CuYbSrS3 (space group Cmcm) was studied in r²SCAN, where its volume equals 21.5 A^3/atom. Within r2SCAN+rVV10, HgKCl3 (space group P4/mmm) is found to have a volume of 26.3 A^3/atom. Zn3Mn3SiAs2 (space group Amm2) was studied in r²SCAN, where its volume equals 16.1 A^3/atom. Within PBE, MnLa2BaTe5 (space group I4/mcm) is found to have a volume of 33.6 A^3/atom. Within PBE, Cr3Ir (space group Pm-3n) (no spin) is found to have a volume of 12.5 A^3/atom. Experimentally, Cr3Ir (Pm-3n) has a volume of 12.71 Å³/atom (diffraction). YLuLi2O4 (space group P2_1) was studied in HSE06, where its volume equals 12.6 A^3/atom. Be3RhNi2 (space group P4/mmm) was studied in r²SCAN, where its volume equals 9.4 A^3/atom. Within PBE, Ag5TlS4 (space group Cmc2_1) is found to have a volume of 21.8 A^3/atom. Within r²SCAN, IrCrGaO6 (space group P4_2nm) is found to have a volume of 10.1 A^3/atom. Within r2SCAN+U, FeMgSiO4 (space group Imma) is found to have a volume of 9.7 A^3/atom. Fe3Mn4PbO12 (space group Im-3) was studied in r²SCAN, where its volume equals 10.0 A^3/atom. Within rev-vdW-DF2, YHCl2 (space group P6_3/mmc) is found to have a volume of 19.5 A^3/atom. Within PBE, MnNiP (space group P4/nmm) is found to have a volume of 11.8 A^3/atom. Within PBE, FeSi-type BeAu is found to have a volume of 13.1 A^3/atom. As measured, it has a volume of 12.71 Å³/atom (diffraction). Within r²SCAN, LuLiO2 (space group Pmmn) (nonmagnetic calculation) is found to have a volume of 11.7 A^3/atom. ilmenite-type NiMnO3 (space group R-3) was studied in PBE, where its volume equals 9.4 A^3/atom. Within rev-vdW-DF2, TlKO2 (space group R-3m) is found to have a volume of 15.9 A^3/atom. Within PBEsol, In3Ba3Ge20 (space group Pm-3n) is found to have a volume of 25.0 A^3/atom. Within HSE06, lithium cyanide (LiCN) (space group P6_3mc) is found to have a volume of 14.4 A^3/atom. In the lab, LiCN (Pnma) shows a volume of 17.69 Å³/atom (diffraction). Within HSE06, BiLaF6 (space group Pm) is found to have a volume of 14.2 A^3/atom. Within r²SCAN, CuMn12Lu10C18 (space group I-43m) is found to have a volume of 12.0 A^3/atom. Y3Te4 (space group R-3m) was studied in PBE, where its volume equals 34.3 A^3/atom. Within r²SCAN, ZnAgLaLi (space group F-43m) is found to have a volume of 22.7 A^3/atom. AgRbS (space group P4/nmm) was studied in r²SCAN, where its volume equals 25.6 A^3/atom.